{"formula": "MgGeN2", "sg": "R-3m, rhombohedral", "xc": "SevenNet-l3i5 (machine-learned potential)", "shear modulus (VRH average) [GPa]": 87.51, "VRH-averaged elastic modulus E [GPa]": 225.6, "elastic stiffness coefficient c11 [GPa]": 342.3, "elastic stiffness coefficient c12 [GPa]": 148.4, "elastic stiffness coefficient c13 [GPa]": 62.32, "elastic stiffness coefficient c33 [GPa]": 375.9}
{"formula": "BaSrCd4As4", "sg": "C2/m, monoclinic", "xc": "PET-OMAD-S (machine-learned potential)", "shear modulus (VRH average) [GPa]": 27.44, "VRH-averaged elastic modulus E [GPa]": 69.42, "highest zone-center phonon frequency of the computed cell [1/cm]": 177.2, "mixing energy relative to BaCd2As2 and SrCd2As2 in the P-3m1 structure [meV/atom]": 4.037, "Poisson's ratio from the Hill-averaged bulk and shear moduli": 0.265, "longitudinal sound speed in the polycrystalline material [km s⁻¹]": 3.710}
{"formula": "CsK3F4", "sg": "Pm-3m, cubic", "xc": "PET-OMAD-S (machine-learned potential)", "shear modulus (VRH average) [GPa]": 14.23, "VRH-averaged elastic modulus E [GPa]": 36.52, "highest zone-center phonon frequency of the computed cell [1/cm]": 233.6, "mixing energy relative to CsF and KF in the Fm-3m structure [meV/atom]": 43.13, "Poisson's ratio from the Hill-averaged bulk and shear moduli": 0.283, "longitudinal sound speed in the polycrystalline material [km s⁻¹]": 3.837}
{"formula": "Sc2YN3", "sg": "I4/mmm, tetragonal", "xc": "PET-OMAD-S (machine-learned potential)", "shear modulus (VRH average) [GPa]": 145.6, "VRH-averaged elastic modulus E [GPa]": 345.1, "elastic stiffness coefficient c11 [GPa]": 377.8, "elastic stiffness coefficient c12 [GPa]": 91.12, "elastic stiffness coefficient c13 [GPa]": 80.43, "elastic stiffness coefficient c33 [GPa]": 382.9}
{"formula": "alpha-GeTe", "sg": "R3m", "case": "at 1.5 GPa", "xc": "PET-OMAD-S (machine-learned potential)", "shear modulus (VRH average) [GPa]": 28.98, "VRH-averaged elastic modulus E [GPa]": 71.93, "elastic stiffness coefficient c11 [GPa]": 95.94, "elastic stiffness coefficient c12 [GPa]": 22.87, "elastic stiffness coefficient c13 [GPa]": 34.33, "elastic stiffness coefficient c33 [GPa]": 53.10, "experimental value": "GeTe (R3m) at ambient pressure: shear modulus = 20 GPa (resonant ultrasound spectroscopy at room temperature), Young's modulus = 50.9 GPa (resonant ultrasound spectroscopy at room temperature)"}
{"formula": "Na8SO3", "sg": "Pm-3m, cubic", "xc": "DFT (PBEsol)", "shear modulus (VRH average) [GPa]": 23.43, "VRH-averaged elastic modulus E [GPa]": 58.94, "highest zone-center phonon frequency of the computed cell [1/cm]": 324.1, "mixing energy relative to Na2O and Na2S in the Fm-3m structure [meV/atom]": 59.84, "Poisson's ratio from the Hill-averaged bulk and shear moduli": 0.258, "longitudinal sound speed in the polycrystalline material [km s⁻¹]": 5.666}
{"formula": "InGaBN3", "sg": "Imm2, orthorhombic", "xc": "PET-OMat-S (machine-learned potential)", "shear modulus (VRH average) [GPa]": 71.40, "VRH-averaged elastic modulus E [GPa]": 190.3, "Poisson's ratio from the Hill-averaged bulk and shear moduli": 0.333, "empirical Vickers hardness estimate [GPa]": 10.78, "longitudinal sound speed in the polycrystalline material [km s⁻¹]": 6.826, "transverse elastic wave velocity in the polycrystal [km s⁻¹]": 3.416}
{"formula": "CuAu-ordered InGaP2", "sg": "P-4m2, tetragonal", "xc": "DFT (PBEsol)", "shear modulus (VRH average) [GPa]": 40.46, "VRH-averaged elastic modulus E [GPa]": 102.8, "highest zone-center phonon frequency of the computed cell [1/cm]": 340.3, "mixing energy relative to InP and GaP in the F-43m structure [meV/atom]": 24.40, "Poisson's ratio from the Hill-averaged bulk and shear moduli": 0.270, "longitudinal sound speed in the polycrystalline material [km s⁻¹]": 5.331}
{"formula": "collapsed tetragonal CaFe2As2", "xc": "PET-OMAD-S (machine-learned potential)", "shear modulus (VRH average) [GPa]": 62.09, "VRH-averaged elastic modulus E [GPa]": 153.1, "elastic stiffness coefficient c11 [GPa]": 205.2, "elastic stiffness coefficient c12 [GPa]": 57.58, "elastic stiffness coefficient c13 [GPa]": 59.00, "elastic stiffness coefficient c33 [GPa]": 123.1}
{"formula": "MgZnO2", "sg": "R-3m, rhombohedral", "case": "+0.8% uniaxial deformation along [1-100]", "xc": "DFT (PBEsol)", "shear modulus (VRH average) [GPa]": 83.37, "VRH-averaged elastic modulus E [GPa]": 214.9, "strain energy [meV/atom]": 0.346, "uniaxial stress σ (positive in tension) [GPa]": 1.890, "Poisson's ratio from the Hill-averaged bulk and shear moduli": 0.289}
{"formula": "rock-salt RbF", "xc": "SCAN", "shear modulus (VRH average) [GPa]": 14.63, "VRH-averaged elastic modulus E [GPa]": 38.14, "elastic stiffness coefficient c11 [GPa]": 69.76, "elastic stiffness coefficient c12 [GPa]": 13.61, "elastic stiffness coefficient c44 [GPa]": 9.16, "experimental value": "shear modulus = 13 GPa (rocksalt), Young's modulus = 33.35 GPa (NaCl structure, polycrystal, 298 K, Voigt-Reuss-Hill average of single-crystal constants, from single-crystal elastic constants), C11 = 55.25 GPa (300 K), C12 = 14.49 GPa (NaCl type, single crystal, 300 K), C44 = 9.52 GPa (NaCl structure, single crystal, adiabatic, extrapolated to 0 K)"}
{"formula": "Na3Sc2InS6", "sg": "C2/m, monoclinic", "xc": "PET-OMAD-S (machine-learned potential)", "shear modulus (VRH average) [GPa]": 31.52, "VRH-averaged elastic modulus E [GPa]": 78.40, "highest zone-center phonon frequency of the computed cell [1/cm]": 320.7, "mixing energy relative to NaInS2 and NaScS2 in the R-3m structure [meV/atom]": 18.32, "Poisson's ratio from the Hill-averaged bulk and shear moduli": 0.244, "longitudinal sound speed in the polycrystalline material [km s⁻¹]": 5.381}
{"formula": "Rh", "xc": "PET-OMAD-S (machine-learned potential)", "shear modulus (VRH average) [GPa]": 177.8, "VRH-averaged elastic modulus E [GPa]": 438.9, "elastic stiffness coefficient c11 [GPa]": 472.7, "elastic stiffness coefficient c12 [GPa]": 176.0, "elastic stiffness coefficient c44 [GPa]": 200.7, "highest zone-center phonon frequency of the computed cell [1/cm]": 225.4, "experimental value": "shear modulus = 153 GPa, Young's modulus = 386 GPa (293 K, 99% purity), C11 = 412.6 GPa (single crystal, 300 K), C12 = 194 GPa (single crystal), C44 = 184 GPa (single crystal)"}
{"formula": "delafossite AgInO2", "sg": "R-3m", "xc": "DFT (PBEsol)", "shear modulus (VRH average) [GPa]": 31.60, "VRH-averaged elastic modulus E [GPa]": 87.42, "elastic stiffness coefficient c11 [GPa]": 172.7, "elastic stiffness coefficient c12 [GPa]": 73.91, "elastic stiffness coefficient c13 [GPa]": 90.44}
{"formula": "Al4Sb3As", "sg": "R3m, rhombohedral", "xc": "PET-MAD-S 1.6 (machine-learned potential)", "shear modulus (VRH average) [GPa]": 29.85, "VRH-averaged elastic modulus E [GPa]": 75.70, "elastic stiffness coefficient c11 [GPa]": 97.98, "elastic stiffness coefficient c12 [GPa]": 34.78, "elastic stiffness coefficient c13 [GPa]": 28.08, "elastic stiffness coefficient c33 [GPa]": 111.7}
{"formula": "pyrite-type CuSe2", "xc": "PET-OMAD-S (machine-learned potential)", "shear modulus (VRH average) [GPa]": 23.07, "VRH-averaged elastic modulus E [GPa]": 62.89, "elastic stiffness coefficient c11 [GPa]": 98.95, "elastic stiffness coefficient c12 [GPa]": 65.51, "elastic stiffness coefficient c44 [GPa]": 28.61, "Poisson's ratio from the Hill-averaged bulk and shear moduli": 0.363}
{"formula": "TaTiC", "sg": "R3m, rhombohedral", "xc": "PET-OMat-S (machine-learned potential)", "shear modulus (VRH average) [GPa]": 49.00, "VRH-averaged elastic modulus E [GPa]": 134.3, "elastic stiffness coefficient c11 [GPa]": 312.9, "elastic stiffness coefficient c12 [GPa]": 107.5, "elastic stiffness coefficient c13 [GPa]": 111.1, "elastic stiffness coefficient c33 [GPa]": 272.5}
{"formula": "cubic BSb", "xc": "PET-OMAD-S (machine-learned potential)", "shear modulus (VRH average) [GPa]": 71.00, "VRH-averaged elastic modulus E [GPa]": 171.9, "elastic stiffness coefficient c11 [GPa]": 168.1, "elastic stiffness coefficient c12 [GPa]": 64.59, "elastic stiffness coefficient c44 [GPa]": 87.78, "Poisson's ratio from the Hill-averaged bulk and shear moduli": 0.211}
{"formula": "GaAs", "case": "4 GPa", "xc": "DFT (PBEsol)", "shear modulus (VRH average) [GPa]": 44.72, "VRH-averaged elastic modulus E [GPa]": 114.7, "elastic stiffness coefficient c11 [GPa]": 128.2, "elastic stiffness coefficient c12 [GPa]": 67.98, "elastic stiffness coefficient c44 [GPa]": 58.30, "experimental value": "GaAs (F-43m) at ambient pressure: shear modulus = 46.6 GPa, Young's modulus = 116 GPa, C11 = 117.6 GPa (single crystal), C44 = 59.8 GPa (300 K); GaAs (cubic, F-43m) at ambient pressure: C12 = 53.8 GPa (single crystal)"}
{"formula": "In2ScN3", "sg": "P-3m1, trigonal", "xc": "PET-OMAD-S (machine-learned potential)", "shear modulus (VRH average) [GPa]": 100.5, "VRH-averaged elastic modulus E [GPa]": 253.5, "elastic stiffness coefficient c11 [GPa]": 334.3, "elastic stiffness coefficient c12 [GPa]": 111.9, "elastic stiffness coefficient c13 [GPa]": 94.27, "elastic stiffness coefficient c33 [GPa]": 325.9}
{"formula": "TiTaRu2", "sg": "P4/mmm, tetragonal", "xc": "MACE-MPA-0 (machine-learned potential)", "shear modulus (VRH average) [GPa]": 58.75, "VRH-averaged elastic modulus E [GPa]": 162.1, "elastic stiffness coefficient c11 [GPa]": 324.4, "elastic stiffness coefficient c12 [GPa]": 159.6, "elastic stiffness coefficient c13 [GPa]": 203.1, "elastic stiffness coefficient c33 [GPa]": 249.2}
{"formula": "WNb3", "sg": "P4/mmm, tetragonal", "xc": "MACE-MPA-0 (machine-learned potential)", "shear modulus (VRH average) [GPa]": 28.69, "VRH-averaged elastic modulus E [GPa]": 82.24, "elastic stiffness coefficient c11 [GPa]": 347.2, "elastic stiffness coefficient c12 [GPa]": 147.5, "elastic stiffness coefficient c13 [GPa]": 136.4, "elastic stiffness coefficient c33 [GPa]": 317.2}
{"formula": "Zr2RuC", "sg": "P63/mmc, hexagonal", "xc": "MACE-MPA-0 (machine-learned potential)", "shear modulus (VRH average) [GPa]": 57.21, "VRH-averaged elastic modulus E [GPa]": 152.0, "elastic stiffness coefficient c11 [GPa]": 239.9, "elastic stiffness coefficient c12 [GPa]": 97.83, "elastic stiffness coefficient c13 [GPa]": 93.32, "elastic stiffness coefficient c33 [GPa]": 282.8}
{"formula": "KCl", "xc": "DFT (PBEsol)", "shear modulus (VRH average) [GPa]": 10.16, "VRH-averaged elastic modulus E [GPa]": 25.90, "elastic stiffness coefficient c11 [GPa]": 45.13, "elastic stiffness coefficient c12 [GPa]": 6.14, "elastic stiffness coefficient c44 [GPa]": 6.36, "experimental value": "shear modulus = 9.4 GPa (sylvite, 298 K, isotropic average), Young's modulus = 24 GPa (298 K, forged single crystal), C11 = 39.8 GPa (rock-salt, single crystal, 293 K), C12 = 7.1 GPa (NaCl type, single crystal, 298 K), C44 = 6.6 GPa (single crystal, extrapolated to 0 K)"}